DFT results

Gd$_3$CsNa$_2$S$_6$ (C2/m, No. 12) by r2SCAN meta-GGA (remark: doubtful) → CBM effective mass 0.56 m0
Heusler MnCo$_2$Ge, under biaxial strain of -4.5% in the (001) plane, other dimensions fixed by HSE06 hybrid DFT → lowest q = 0 optical phonon frequency ν$_{opt}$ (minus sign if imaginary) 241.2 cm⁻¹
K$_2$Li$_2$ZrSe$_4$ (C222, No. 21) by DFT (PBEsol) → aggregate shear-wave velocity V$_S$ 1.457 km s⁻¹, Debye temperature Θ$_D$ from the average sound velocity 160.5 K
TiAu$_3$ (Pm$\bar{3}$m, No. 221) by DFT-LDA → lowest q = 0 optical phonon frequency ν$_{opt}$ (minus sign if imaginary) 55.08 cm⁻¹
Al$_2$Te$_5$ (I4/m, No. 87) by DFT-LDA → static relative permittivity 21.9
MgBeZn2S4 (P3m1) by TM (remark: doubtful: the cell isn't fully relaxed) → theoretical band gap E$_g$ 2.96 eV
Ni$_2$PtAg$_3$Bi$_6$ (R$\bar{3}$, No. 148) by r2SCAN meta-GGA → volume per atom 23.3 A^3/atom
LaFeGe$_3$ (I4mm, No. 107) by PBEsol+DMFT → maximum dynamically screened moment of a d shell in the paramagnetic state 0.277 μB, largest instantaneous d-shell magnetic moment 1.726 μB, m*/m$_{band}$ 1.280
Nb$_3$Rh (Pm$\bar{3}$n, No. 223), (111) biaxial strain, ε = -1% by DFT (PBEsol) → volume per atom 16.5 A^3/atom; vs experiment: unstrained Nb3Rh (Pm-3n): volume = 16.73 Å³/atom (diffraction)
NaNCO (R3m, No. 160), external pressure of 5 GPa by r2SCAN meta-GGA → hole eff. mass (directional harmonic avg.) 1.960 m0
InSeO3F (P21/m) by r²SCAN+rVV10 → CBM effective mass 0.60 m0
Hg2Zn3S2Te3 (Imm2), +1% uniaxial strain along [100] by HSE12+SOC → theoretical E$_g$^dir 0.853 eV, total energy per atom referenced to zero strain 0.527 meV/atom, uniaxial stress σ (positive in tension) 0.616 GPa
SrCa$_3$N$_4$H$_2$ (P1, No. 1) by r2SCAN meta-GGA → theoretical band gap E$_g$ 0.00 eV
ZnSe (Fm-3m), +3% biaxial strain in the (001) plane by DFT-LDA → volume per atom 18.3 A^3/atom; vs experiment: unstrained ZnSe (F-43m): volume = 22.55 Å³/atom (diffraction)
La2AuSi (Amm2) by PBEsol+D3(BJ) → theoretical band gap E$_g$ 0.00 eV
tungsten hexachloride (R$\bar{3}$, No. 148), external pressure of 4 GPa by PET-OMAD-S+D3(BJ) (machine-learned potential) (remark: without LO-TO splitting) → ω$_{max}$(Γ) 428 cm⁻¹; vs experiment: WCl6 (R-3) at ambient pressure: highest zone-centre phonon = 409 cm⁻¹ (powder, 295 K, FT-Raman)